First-principles data

## Mg5O6Zn (110) (P-4m2, no. 115), film thickness 11.9 Å
HSEsol results
electron affinity χ: 2.7 eV

## AuCuSi2Sr (I-4m2, no. 119)
r²SCAN results
lattice parameter along the a axis: 4.283 Å
unit cell dimension c: 10.12 Å
density: 7.231 g/cm³
avg. NN distance r_NN: 2.624 Å
shortest interatomic distance d_min: 2.411 Å

## Ca2SCl2 (R-3m)
r2SCAN+D3(BJ) results
bulk modulus: 25 GPa

## ordered In0.5Ga0.5AlBSb3 (P1, no. 1)
SevenNet-0 (machine-learned potential) results
VRH shear modulus G: 14.58 GPa
E_VRH: 40.08 GPa
maximum phonon frequency at Γ (simulation cell): 481.3 1/cm
mixing enthalpy with respect to Cm GaAlBSb3 and Cm InAlBSb3: 0.914 meV per atom
ν_VRH: 0.374
theoretical Vickers hardness (H_v, empirical model): 2.202 GPa

## Ir2MgSn2, (10-10) slab, thickness ≈ 12 Å, indices referred to the ordered cell, Ru substituted for the outermost Ir
GGA-PBEsol results
avg. NN distance r_NN: 2.643 Å
z_max − z_min of the atomic positions: 10.25 Å
nearest-neighbour separation between a substitutional atom and the host film: 2.557 Å

## ordered Sc0.5Al0.5N (Pmc21, no. 26)
RS-DDH results
calculated widest band gap in the vicinity of the Fermi level: 2.988 eV
calculated energy gap between occupied and unoccupied states: 2.988 eV

## ordered Ta0.9375Nb0.0625 (Cmmm, no. 65), Mo_Ta (site 2 of 7), 1 out of 45
r2SCAN+SOC results
energy of substitution: -0.4 eV

## η-AuSn4 (Ccce, no. 68)
HSEsol results
electronic DOS in a window of about ±0.2 eV centered on the Fermi energy: 0.379 states/eV per atom

## C4Sc2Zr3 (C2/m, no. 12)
vdW-DF3-opt2 results
electronic DOS in a window of about ±0.4 eV centered on the Fermi energy: 0.400 states/eV per atom

## Ta2Al (I4/mcm), (101) surface, 9.9 Å film
HSE06 results
electronic DOS in a window of about ±0.2 eV centered on the Fermi energy: 0.612 states/eV per atom

## CrGa2O6Sc (R3, no. 146)
PET-OMat-S (machine-learned potential) results
cell volume per atom: 11 Å^3/atom

## Co2Fe2Ge (0001) (R-3m, no. 166), film thickness 8.2 Å
r²SCAN results
avg. NN distance r_NN: 2.355 Å
film thickness (nucleus to nucleus): 7.090 Å
shortest interatomic distance d_min: 2.333 Å

## AsGaIn2P2 (10-10) (P-3m1, no. 164), film thickness 9.9 Å
HSEsol results
remark: doubtful: it includes the strain energy of another functional's geometry
E_surf: 0.3 J/m^2

## GaPtSi (P4/nmm, no. 129), neutral Pt_Si, supercell size: 24 atoms, reference: pure elements
r2SCAN+D3(BJ)-ATM results
formation energy E_f: 0.9 eV

## BeP2Sr2 (Cmc21, no. 36), neutral Li_i, simulation box of 30 atoms
GGA-PBEsol results
electronic DOS in a window of about ±0.4 eV centered on the Fermi energy: 0.101 states/eV per atom

## V8Au (I4/mmm), (110) surface, 12.5 Å film
HSE06 results
electronic DOS in a window of about ±0.2 eV centered on the Fermi energy: 0.783 states/eV per atom

## InPt4, (100) slab, ~9 Å thick ({310} of the parent cubic lattice), outermost Pt replaced by Pd
GGA-PBEsol results
vacuum work function: 4.8 eV

## BiLuO2 (11-20) (R-3m, no. 166), film thickness 3.4 Å
HSE06 results
VBM depth below vacuum: 4.0 eV

## barium thioaluminate, (100) slab, thickness ≈ 8 Å, indices referred to the ordered cell, Te substituted for the outermost S
vdW-DF-cx results
electron affinity χ: 3.2 eV

## AlRh2Ti (I4/mmm, no. 139), neutral Ti_Al, simulation box of 32 atoms
r²SCAN results
remark: doubtful: the result may have an error that comes from the set-up or the analysis
avg. 1NN radial relaxation around the defect (+ outward, − inward): 0.007 Å

## Au2GaSr5 (Fmmm, no. 69), Hg_Ga, 1 out of 4
GGA-PBEsol results
energy of substitution: -0.5 eV

## Nb2O8TiV (Imm2, no. 44), S_O (site 1 of 4), 1 out of 24
HSE06 results
electronic DOS in a window of about ±0.4 eV centered on the Fermi energy: 0.089 states/eV per atom
electron spin polarization in an energy window around E_F: 58.39 %
net magnetic moment of the simulation cell (spin only): 9 Bohr magnetons
maximum spin magnetic moment on a single atom: 2.084 Bohr magnetons

## MgYZn (P-62m)
r²SCAN results
electronic DOS in a window of about ±0.4 eV centered on the Fermi energy: 0.665 states/eV per atom

## CaCu3O4 (Pm-3n), neutral Ca vacancy, 32-atom cell
PBEsol+DMFT results
largest long-lived d-shell local moment in the paramagnetic state: 0.549 Bohr magnetons
max. d-shell μ_inst: 0.903 Bohr magnetons

## Mn3Nb6O11 (P-3m1, no. 164), neutral V_Mn (6-fold site), supercell size: 40 atoms, reference: pure elements
r²SCAN results
remark: not the ground state
formation energy E_f: 1.3 eV

## Ge6SSe4Te (P1)
rMS-RPBEl results
calculated widest band gap in the vicinity of the Fermi level: 0.251 eV
calculated energy gap between occupied and unoccupied states: 0.251 eV

## Ga3Al5As8 (Cm), neutral Al vacancy (site 4 of 4), 32-atom cell
GGA-PBEsol results
remark: doubtful
net magnetic moment of the simulation cell (spin only): 0.172 Bohr magnetons
maximum spin magnetic moment on a single atom: 0.017 Bohr magnetons

## Ta10Ga6C (P-31m), Ge substituting for Ga, 1 in 12
r2SCAN+SOC results
electronic DOS in a window of about ±0.4 eV centered on the Fermi energy: 0.398 states/eV per atom

## strontium trisulfide (100) (Aea2, no. 41), film thickness 10.1 Å
rSCAN results
calculated minimum direct energy gap: 1.310 eV

## BiMnNa (P4/nmm, no. 129)
MS-B86bl results
maximum spin magnetic moment on a single atom: 4.006 Bohr magnetons
observed: ordered moment 4.5 μB (powder, for Mn, 16 K, neutron diffraction)

## Sn3Ge2Si2 (P1)
GGA-PBEsol results
lattice parameter along the a axis: 4.218 Å
b-axis length: 9.420 Å
unit cell dimension c: 10.34 Å

## ZrPdGe (Pnma), (001) surface, 3.8 Å film
HSE06 results
vacuum work function: 3.3 eV